ScTiCu4GaAl [P4/mmm] by r2SCAN => average Bader volume of Sc 10.2 Å³, average Bader volume of Ti 10.2 Å³, average Bader volume of Cu 16.1 Å³, average Bader volume of Ga 14.9 Å³, average Bader volume of Al 11.2 Å³
Sm3Sb5O12 [I-43m] by r2SCAN => Pugh ratio (K/G) 1.51, longitudinal sound velocity 4.47 km/s, transverse sound velocity 2.65 km/s, Debye sound velocity vD 2.94 km/s, Debye temperature θD 344 K, minimum lattice thermal conductivity κ_min 0.84 W m⁻¹ K⁻¹
BaPtSn2 [R-3m] by r2SCAN => g(EF) 0.35 per eV per atom
sodium azide [C2/m] by r2SCAN => bulk modulus B 26 GPa; vs measured: bulk modulus = 17.56 GPa (equation of state)
Li2LaYTe4 [P2/m] by r2SCAN+rVV10 => average net Bader charge per Li atom 0.91 e, average net Bader charge per La atom 1.72 e, average net Bader charge per Y atom 1.87 e, average net Bader charge per Te atom -1.35 e
Li2AgUSe4 [P2/m] by r2SCAN => atomic volume 22 A^3/atom
Ta2Rh5Ga [Pbam] by r2SCAN => absorptive part of the interband relative permittivity at 0.5 eV 38, absorptive part of the interband relative permittivity at 0.75 eV 38, absorptive part of the interband relative permittivity at 1 eV 36, absorptive part of the interband relative permittivity at 1.25 eV 29, absorptive part of the interband relative permittivity at 1.5 eV 29, absorptive part of the interband relative permittivity at 2 eV 28
SrLa2Ga6 [P6/mmm] by r2SCAN => real part of the relative permittivity at 633 nm 2.3, absorptive part ε2 of the complex permittivity for 633 nm light 12
YInGa2 [P4/mmm] by r2SCAN => NN In–Ga separation 3.07 angstrom, NN Y–Ga separation 3.07 angstrom
La5Ni6 [Cmmm] by r2SCAN => CIELAB lightness L* 81, redness (a*) 0.00, b* value 4, chroma C* 4
K4AgBr5 [I4] by r2SCAN+rVV10 => in-plane electron effective mass m*ab 0.43 m0, me*[001] 0.42 m0
K2BaBe2H8 [R-3m] by r2SCAN => NN Be–H separation 1.45 angstrom, NN Ba–H separation 2.68 angstrom, NN K–H separation 2.72 angstrom
La4AuGa3 [Pmm2] by r2SCAN => gallium 4s occupation number per atom 1.1, centre of gravity of the occupied Ga 4s states with respect to the Fermi energy -5.89 eV, gallium 4p occupation number per atom 2.2, centre of gravity of the occupied Ga 4p states with respect to the Fermi energy -1.47 eV
Cs3SrAs2O6 [P-3m1] by r2SCAN => Sr-site Vzz 1.24 ×10²¹ V/m², ηQ(Sr) 0.00, absolute value of the nuclear quadrupole coupling constant of strontium 9.12 MHz, highest ν_NQR(Sr) 1.52 MHz, As-site Vzz -13.9 ×10²¹ V/m², ηQ(As) 0.00
PtTi3N2 [P63/mmc] by HSE06 => theoretical energy gap including spin-orbit interaction 0.00 eV
TiSnS3 [P21/m] by r2SCAN+rVV10 => Ti-site Vzz -1.10 ×10²¹ V/m², ηQ(Ti) 0.34, absolute value of the nuclear quadrupole coupling constant of titanium 6.56 MHz, highest ν_NQR(Ti) 1.39 MHz, Sn-site Vzz 9.53 ×10²¹ V/m², ηQ(Sn) 0.89
LaY3Ga2 [Pmc21] by r2SCAN => gallium 4s occupation number per atom 1.2, centre of gravity of the occupied Ga 4s states with respect to the Fermi energy -6.04 eV, gallium 4p occupation number per atom 2.6, centre of gravity of the occupied Ga 4p states with respect to the Fermi energy -1.39 eV
cotunnite-type CaH2 [Pnma] by HSE06 => theoretical energy band gap 4.1 eV
Ti6PtIn [Pm-3] by r2SCAN => ΔHf -0.4 eV per atom
Ta2Te [P4/nmm] by r2SCAN+rVV10 => elastic shear modulus 29.0 GPa, tensile modulus 76.9 GPa, Poisson's ratio 0.33, density 12.6 g/cm^3, modulus of hydrostatic compression 62.1 GPa, AU 4.7
RbVO2(SeO4)·3H2O [P21] by r2SCAN + spin-orbit coupling => VB spin splitting 0.00 meV, spin-orbit-induced spin splitting in the conduction band 0.00 meV
MgAu5Zn2 [Fmm2] by r2SCAN => CIELAB lightness L* 89, redness (a*) 6, b* value 11, chroma C* 12
LaCoF5 [C2/c] by r2SCAN+U => Pugh ratio (K/G) 3.28, longitudinal sound velocity 5.19 km/s, transverse sound velocity 2.42 km/s, Debye sound velocity vD 2.72 km/s, Debye temperature θD 319 K, minimum lattice thermal conductivity κ_min 0.86 W m⁻¹ K⁻¹
FeCl2F2 [Cmmm] by r2SCAN+U+rVV10 => theoretical energy band gap 0.8 eV